| Compound | Symmetry | Case | Method | Remark | Result | experimental value |
|---|---|---|---|---|---|---|
| 4H-silver | P63/mmc | +1.5% uniaxial deformation along [1-100] | DFT-PBEsol | - | density of states within about 0.2 eV of the Fermi level 0.273 states/eV per atom; mean Fermi velocity 13.52 10⁵ m/s; energy relative to the unstrained cell 1.208 meV/atom; uniaxial stress, positive in tension 1.579 GPa | - |
| rock-salt titanium nitride | Fm-3m | - | DFT-r2SCAN | - | density of states within about 0.2 eV of the Fermi level 0.412 states/eV per atom; mean Fermi velocity 7.245 10⁵ m/s | - |
| MoTaS2Se2 | P-6m2 | applied [11-20]–[1-100] shear of +4.5% | r2SCAN+rVV10 | - | density of states within about 0.2 eV of the Fermi level 0.423 states/eV per atom | - |
| L12 PtCu3 | - | constrained to the PtNi3 lattice | DFT-PBE | - | density of states within about 0.2 eV of the Fermi level 0.426 states/eV per atom | - |
| AlBNAs | R3m | under 0.5 GPa | r2SCAN+rVV10 | - | density of states within about 0.2 eV of the Fermi level 0.141 states/eV per atom | - |
| AlAg2Ni | Pmm2 | under 12 GPa | DFT-PBE | - | density of states within about 0.2 eV of the Fermi level 0.388 states/eV per atom | - |
| L11 PtCu | R-3m | - | LAK | - | density of states within about 0.2 eV of the Fermi level 0.394 states/eV per atom; mean Fermi velocity 8.012 10⁵ m/s | - |
| VNbSe4 | Cmmm | +2% biaxial strain in the (001) plane, other dimensions held | DFT (LDA) | - | density of states within about 0.2 eV of the Fermi level 0.774 states/eV per atom; largest spin moment on one atom 0.000 μB | - |
| Y2AlSi2 | Immm | +4.5% uniaxial deformation along [010] | DFT (LDA) | - | density of states within about 0.2 eV of the Fermi level 0.500 states/eV per atom | - |
| Ag4SnIn | R3 | under 8 GPa | DFT-PBE | - | density of states within about 0.2 eV of the Fermi level 0.262 states/eV per atom | - |
| TaAl | P4/mmm | - | DFT-PBE | - | density of states within about 0.2 eV of the Fermi level 0.394 states/eV per atom; mean Fermi velocity 5.918 10⁵ m/s; energy relative to the CuPt type structure -152.0 meV/atom | - |
| MnCoB8 | P2/m | biaxial ε_∥ = -1.5%, (001) plane | DFT-PBE | - | density of states within about 0.2 eV of the Fermi level 0.359 states/eV per atom; spin polarisation near the Fermi level -6.89 %; largest spin moment on one atom 0.614 μB; energy relative to the unstrained cell 4.963 meV/atom; mean in-plane stress, positive in tension -7.156 GPa | - |
| Si3Ge2Sn | P3m1 | uniaxially strained by +2% along [1-100], zero transverse strain | DFT-PBEsol | - | density of states within about 0.2 eV of the Fermi level 0.068 states/eV per atom | - |
| Mn3Ni2AgP3 | Amm2 | +1.6% equibiaxial strain in (001), other strain components zero | RPBE | - | density of states within about 0.2 eV of the Fermi level 0.702 states/eV per atom; spin polarisation near the Fermi level -25.64 %; largest spin moment on one atom 2.636 μB | - |
| ordered Hf0.5Zr0.5Se1.5Te0.5 | P3m1 | +1% equibiaxial strain in (0001), other strain components zero | r2SCAN+D3(BJ) | - | density of states within about 0.2 eV of the Fermi level 0.110 states/eV per atom; energy relative to the unstrained cell 2.017 meV/atom; mean in-plane stress, positive in tension 1.231 GPa | - |
| ordered Sn0.125Ge0.25Si0.625 | P3m1 | - | DFT-PBEsol | - | density of states within about 0.2 eV of the Fermi level 0.127 states/eV per atom | - |
| Fe2Ru2Ni | I4mm | - | DFT-PBEsol | - | density of states within about 0.2 eV of the Fermi level 1.263 states/eV per atom; spin polarisation near the Fermi level -18.32 %; largest spin moment on one atom 2.528 μB | - |
| Ga2Al2N3Sb | Pm | - | DFT-r2SCAN | - | density of states within about 0.2 eV of the Fermi level 0.089 states/eV per atom | - |
| TiMoS2Se2 | P3m1 | biaxial ε_∥ = +3%, (0001) plane | rVV10 | doubtful | density of states within about 0.2 eV of the Fermi level 0.249 states/eV per atom | - |
| TaWSSe3 | P3m1 | +1.5% biaxial strain in the (0001) plane | DFT-PBEsol | - | density of states within about 0.2 eV of the Fermi level 0.436 states/eV per atom | - |
| AgZn | Pm-3m | constrained to the HfZn lattice | optB88-vdW | - | density of states within about 0.2 eV of the Fermi level 0.272 states/eV per atom; mean Fermi velocity 14.30 10⁵ m/s; shear modulus (Hill average) 10.46 GPa; Young's modulus (Hill average) 29.24 GPa; elastic constant C11 49.33 GPa; elastic constant C12 46.86 GPa | unstrained AgZn (Pm-3m): C11 = 101.9 GPa (ultrasonic pulse-echo data of Matsuo 1980) |
| ordered W0.25Mo0.75Se0.25Te1.75 | - | two-dimensional crystal | PBE+D3(BJ) | - | density of states within about 0.2 eV of the Fermi level 0.281 states/eV per atom | - |
| silver orthoborate | R32 | uniaxially strained by +2.4% along [0001], zero transverse strain | DFT (LDA) | doubtful: the average over energy may be far from the value at the Fermi level itself, and can even change the other way | density of states within about 0.2 eV of the Fermi level 0.238 states/eV per atom | - |
| Ni2NCl | P-4m2 | - | DFT-PBEsol | - | density of states within about 0.2 eV of the Fermi level 0.547 states/eV per atom; mean Fermi velocity 1.458 10⁵ m/s | - |